Simulation summary

Q: What does DFT-HSE06 give for AlB7N8 [P3m1] (-1% biaxial strain in the (0001) plane)?
A: The computed band gap is 4.42 eV.

Q: What does HISS give for hexagonal Ru3Ir [P6_3/mmc]?
A: The computed band gap is 0.00 eV.

Task: estimate the DFT-HSE06 result for Pb6S2Te3Se [Amm2].
Answer: computed band gap 0.77 eV

Q: What does DFT-r2SCAN give for Cd2Sn3O8 [C2/m] (at 3 GPa)?
A: The computed band gap is 2.00 eV.

Task: estimate the GW (G₀W₀@r²SCAN) result for Sc2InAlN4 [P2/m] (+2.4% uniaxial strain along [100]).
Answer: computed band gap 2.59 eV

Q: What does DFT-HSE06 give for SnGe9 [Cm]?
A: The computed band gap is 0.34 eV.
Experiment gives Ge0.9Sn0.1 (alloy, Fd-3m) a smallest direct gap of 0.53 eV (film, 59 nm, 82 K, photovoltage spectroscopy).

Q: What does DFT-PBEsol give for half-Heusler BiPdLu?
A: The computed band gap is 0.00 eV.

Task: estimate the DFT-HSE06 result for triclinic BiAu6In3Sb2 [P1].
Answer: computed band gap 0.00 eV

Q: What does r²SCAN+D4 give for rhombohedral In7N2P4As [R3m] (-2.25% [11-20] uniaxial strain, lateral dimensions fixed)?
A: The computed band gap is 0.00 eV.

Task: estimate the vdW-DF result for ZrZnAg [P4/nmm].
Answer: computed band gap 0.00 eV

Task: estimate the HISS result for tetragonal Al2MgZn2 [I4/mmm].
Answer: computed band gap 0.00 eV

Q: What does DFT (LDA) give for tetragonal Ir2NbTaLa [I-4m2]?
A: The computed band gap is 0.00 eV.

Q: What does DFT-HSE06 give for cubic Na3Sb?
A: The computed band gap is 1.09 eV.
In the lab, Na3Sb (hexagonal, Na3As type, P63/mmc) shows a band gap of 1.1 eV (n-type).

Q: What does B3LYP give for trigonal Sn3HfSSe7 [P3m1] (+2.4% biaxial strain parallel to (0001), zero out-of-plane strain)?
A: The computed band gap is 1.66 eV.

Q: What does DFT-HSE06 give for monoclinic Mg4Te3S [Cm]?
A: The computed band gap is 2.72 eV.

Q: What does AM05 give for CsCl-type FeSi (under 12 GPa pressure)?
A: The computed band gap is 0.00 eV.
In experiments on FeSi (B20, P213) at ambient pressure, the band gap is 0.05 eV (at low temperature, approximate).

Task: estimate the GW (G₀W₀@r²SCAN) result for orthorhombic ZnSrBaF6 [Imm2].
Answer: computed band gap 8.13 eV

Task: estimate the DFT-HSE06 result for tetragonal Al2TeSe4 [I4/m] ((001) plane strained biaxially by -1%).
Answer: computed band gap 2.24 eV

Q: What does DFT-r2SCAN give for trigonal HgAg2Li3At6 [P31m]?
A: The computed band gap is 0.00 eV.

Q: What does DFT-HSE06 give for YbPtSb [F-43m]?
A: The computed band gap is 0.00 eV.

Task: estimate the DFT-HSE06 result for tetragonal SnGeO4 [I-4m2] ((001) plane strained biaxially by -0.8%).
Answer: computed band gap 3.20 eV

Task: estimate the HISS result for tetragonal Ir2LuB2N [I4/mmm].
Answer: computed band gap 0.00 eV

Q: What does vdW-DF-cx give for HfZrTiS6 [P3m1] (+1.5% uniaxial strain along [11-20], other dimensions held) (remark: doubtful: the cells may differ in a second way, such as a distortion that only some of them made, so their differences needn't come from the stated change)?
A: The computed band gap is 0.39 eV.

Q: What does DFT-PBEsol give for trigonal Au9TiHf2 [P-3m1]?
A: The computed band gap is 0.00 eV.